With DFT (LDA), we obtain for LiGePO₅ (space group Pnma, orthorhombic) an effective mass of electrons of 0.51 m_e.
With DFT-PBE, we obtain for CaMn3Si7 (space group R-3c) a maximum atom-resolved spin moment of 1.990 Bohr magnetons.
With DFT-PBE, we obtain for TaZrCN (space group P3m1, trigonal) (+2.4% axial strain along [11̄00] at fixed cross-section) a DOS near EF (about ±0.2 eV) of 0.750 states/eV per atom, a ⟨vF⟩ of 2.873 10⁵ m/s, a strain energy per atom of 9.522 meV per atom and an axial stress under uniaxial loading (tensile positive) of 10.50 GPa.
Calculations on ordered Mo₀.₇₅W₀.₂₅S₂ (space group Imm2, orthorhombic) with r²SCAN+rVV10 (remark: doubtful: two programs disagree under rev-vdW-DF2) yield a mh* (harmonic average over directions) of 0.728 m_e.
Calculations on GeZr₃O₈ (space group C222, orthorhombic) with DFT-PBEsol (remark: doubtful) yield a mh* (harmonic average over directions) of 4.707 m_e.
Calculations on Hf₃SnO₈ (hafnium tin oxide) (space group Pmm2, orthorhombic) with PET-OMAD-S (machine-learned potential) yield a cell volume per atom of 11.1 A^3/atom.
With HSE06@PBE, we obtain for antifluorite sodium monoxide ((110) plane strained biaxially by +1.6%) a calculated min. direct gap of 3.384 eV.
With DFT-PBE, we obtain for Cr2Cl5 (space group C2/c) a unit-cell parameter a of 9.865 Å, a unit-cell edge length b of 8.907 Å, a lattice parameter c of 8.608 Å, a mass per unit volume of 2.892 g/cm3, a mean NN distance of 2.365 Å and a lattice parameter β (conventional cell) of 121.3 deg.
Calculations on HfTa₃C₂O₂ (space group P3m1, trigonal) (constrained to the HfTa₃C₂N₂ lattice) with DFT-PBE yield a DOS near EF (about ±0.2 eV) of 0.705 states/eV per atom.
With DFT-PBE, we obtain for Hg2HfZrSi2 (space group P-3m1) a cell volume per atom of 19.0 A^3/atom.
With optB88-vdW, we obtain for PbSnI4 (space group R-3m) (+0.5% biaxial strain in the (0001) plane) a cell volume per atom of 44.0 A^3/atom.
Calculations on ordered Hf₀.₇₅Zr₀.₂₅O₂ (space group P1, triclinic) (under +1.5% shear between [010] and [001]) with HSE06@PBE yield a calculated VBM–CBM gap of 5.81 eV.
With SevenNet-0 (machine-learned potential), we obtain for CdMnSe2 (space group I41/amd) a formation energy per atom of -0.43 eV per atom.
With PET-OMat-S (machine-learned potential), we obtain for YInAlN₃ (yttrium indium aluminum nitride) (space group P3m1, trigonal) a VRH shear modulus G of 81.01 GPa, a Young's modulus (Voigt–Reuss–Hill average) of 209.8 GPa, an elastic modulus C11 of 291.3 GPa, an elastic modulus C12 of 136.9 GPa, an elastic modulus C13 of 80.80 GPa and an elastic modulus C33 of 356.7 GPa.
With DFT-PBEsol, we obtain for defect chalcopyrite zinc selenogallate ((001) plane strained biaxially by -2%) a static dielectric constant ε0 of 11.1.
With rSCAN, we obtain for Hf₃Nb₂O₁₀ (hafnium niobium oxide) (space group I4/mmm, tetragonal) a DOS near EF (about ±0.4 eV) of 0.555 states/eV per atom.
With DFT (LDA), we obtain for In2NSb (space group R3m) a DOS near EF (about ±0.2 eV) of 0.334 states/eV per atom and a ⟨vF⟩ of 5.196 10⁵ m/s.
Calculations on TiAsCl (space group P3m1) (+1% biaxial strain in the (0001) plane) with PBEsol0 yield a calculated VBM–CBM gap of 1.99 eV.
With DFT-PBEsol, we obtain for rock-salt vanadium(IV) carbide ((001) plane strained biaxially by +2%) a cell volume per atom of 9.0 A^3/atom. In the lab, unstrained VC (Fm-3m) shows a volume of 9.14 Å³/atom (diffraction).
Calculations on TiF₂Br₂ (space group Cmmm, orthorhombic) ((010) plane strained biaxially by +1.6%) with PBE+D3(BJ) yield a cell volume per atom of 25.2 A^3/atom.
Calculations on Mo (molybdenum) (space group Im3̄m, cubic) ((001) plane strained biaxially by +0.8%) with DFT-PBEsol yield a cell volume per atom of 15.5 A^3/atom. Experiment gives unstrained Mo (Im-3m) a volume of 15.57 Å³/atom (diffraction).
Calculations on Al3P2As (space group P3m1) (on the lattice of Ga3P2As) with GFN1-xTB (tight binding) yield an incompressibility of 49 GPa.
With DFT-PBEsol, we obtain for Ba₂SnPbO₆ (barium tin lead oxide) (space group P4/mmm, tetragonal) a frequency of the lowest Γ-point optical mode (negative values denote imaginary frequencies) of 77.77 cm⁻¹.
With DFT-PBEsol, we obtain for BaAl₂ZrO₆ (barium aluminum zirconium oxide) (space group P4/mmm, tetragonal) a mh* (harmonic average over directions) of 1.815 m_e.
With HSE06@PBE, we obtain for PbO (plumbous oxide) (space group Pmn2₁, orthorhombic) a calculated min. direct gap of 2.673 eV. In the lab, PbO (P4/nmm) shows a smallest direct gap of 2.84 eV (300 K, optical absorption).
With DFT-PBE, we obtain for Pb₃Mg₃S₂Se₄ (space group P4mm, tetragonal) a formation energy per atom of -0.83 eV per atom.
Calculations on CeMg2Si2-type BaPd₂As₂ with PW91 yield a cell volume per atom of 22.6 A^3/atom.
With DFT (LDA), we obtain for intermetallic FeMn₂Ni (space group P4/mmm, tetragonal) an incompressibility of 322 GPa.
With PBE+D3, we obtain for ordered Hg₀.₂₅Zn₀.₇₅S₀.₅Se₀.₅ (space group P3m1, trigonal) (remark: doubtful: the gap is so narrow that the bands may be inverted) an effective mass of electrons of 0.06 m_e.
Calculations on CsPbCl₃ (caesium lead chloride) (space group I4/mcm, tetragonal) with DFT-PBE yield a mass per unit volume of 4.037 g/cm3, a mean NN distance of 3.036 Å, a unit-cell parameter a of 7.962 Å, a lattice parameter c of 11.59 Å and a Cl-site bond length averaged over the 2 nearest neighbours of 2.893 Å. Experiment gives CsPbCl3 (cubic perovskite, Pm-3m) a density of 4.168 g/cm³ (323 K, X-ray density).
Calculations on Ca₃GeAs (space group Pm3̄m, cubic) with SevenNet-0 (machine-learned potential) yield a VRH shear modulus G of 15.23 GPa, a Young's modulus (Voigt–Reuss–Hill average) of 39.34 GPa, an elastic modulus C11 of 77.60 GPa, an elastic modulus C12 of 8.27 GPa, an elastic modulus C44 of 8.13 GPa and a VRH Poisson's ratio of 0.291.
Calculations on TiTaC₂ (titanium tantalum carbide) (space group P4/mmm, tetragonal) with PET-OMat-S (machine-learned potential) yield a frequency of the lowest Γ-point optical mode (negative values denote imaginary frequencies) of 234.6 cm⁻¹.